According to PBEsol, IrReO4 [Cmmm] (remark: the magnetic order is undecided) has a largest site-resolved magnetic moment of 0.39 Bohr magnetons, a J_s of 0.00 T, a magnitude of the spin polarization at the Fermi level of 0.0 % and an energy change from FM to the most stable non-FM ordering of -1 meV per magnetic atom.
According to HSE06, Ca4MgO5 [R-3m] has a computed E_gap of 5.47 eV.
According to r2SCAN, VCrReMn [P4/nmm] (no spin) has a crystallographic density D_x of 11.47 g cm⁻³, a cohesive energy per atom of 4.70 eV/atom and a D(E_F) of 1.093 per eV per atom.
At the r2SCAN+U level, LiNbVF6 [P42nm] shows a ΔE_f of -3.03 eV/atom.
At the HSE06 level, CsMg4Bi3 [Cmcm] shows a computed minimum direct energy gap of 0.63 eV.
According to r2SCAN, Os2MnAl [Fm-3m] has a computed E_gap of 0.00 eV.
According to r2SCAN+rVV10, Tl2CuAuS2 [C2/m] has a crystallographic density D_x of 8.28 g cm⁻³ and a cohesive energy per atom of 3.41 eV/atom.
According to HSEsol, KAlTe2 [C2/c] has an average volume per atom of 35.0 Å3/atom.
At the PBE level, Sc(BH4)H2 [P-3] shows a computed minimum direct energy gap of 0.32 eV.
According to r2SCAN+U, α-V2O5 [Pmmn] has an average volume per atom of 12.8 Å3/atom. In the lab, it shows a volume of 12.91 Å³/atom (diffraction).
At the optB86b-vdW level, KTe3 [Cmcm] shows a net spin moment of 0.00 μ_B/atom.
According to HSE06, defect chalcopyrite CdAl2Se4 [I-4] has a computed minimum direct energy gap of 3.07 eV, a crystallographic density D_x of 4.36 g cm⁻³ and an energy relative to the most stable decomposition products of -21 meV per atom. In experiments on CdAl2Se4 (I-4), the band gap is 3.08 eV (13 K, optical energy gap) and the density is 4.54 g/cm³ (defect chalcopyrite).
At the r2SCAN+rVV10 level, HgW2Se4 [P-3m1] shows a crystallographic density D_x of 9.63 g cm⁻³, an energy relative to the most stable decomposition products of 14 meV per atom and a cohesive energy per atom of 4.54 eV/atom.
At the r2SCAN level, Ni5CuSiAs2 [Amm2] shows a net spin moment of 0.00 μ_B/atom.
At the r2SCAN level, Ta3V2B2 [Cmmm] shows a crystallographic density D_x of 12.25 g cm⁻³, an energy relative to the most stable decomposition products of 110 meV per atom, a cohesive energy per atom of 7.02 eV/atom and a D(E_F) of 0.73 per eV per atom.
At the DD-RSH-CAM with spin-orbit coupling level, Cu2ZnB2S5 [P1] shows a computed E_gap of 3.23 eV.